Calculated properties

HgF2 (space group Fm-3m) by optB88-vdW => V/N 14.7 Å3/atom; vs experiment: volume 14.17 Å³/atom (diffraction)
tetragonal ScYN₂ (space group P4̄m2) by DFT-PBEsol => V/N 15.9 Å3/atom
inverse perovskite AlSc₃C by rev-vdW-DF2 => V/N 18.1 Å3/atom
tetragonal YPS₄ (space group I4̄) by optB88-vdW => V/N 23.2 Å3/atom; vs experiment: YPS4 (I41/acd): volume 22.47 Å³/atom (diffraction)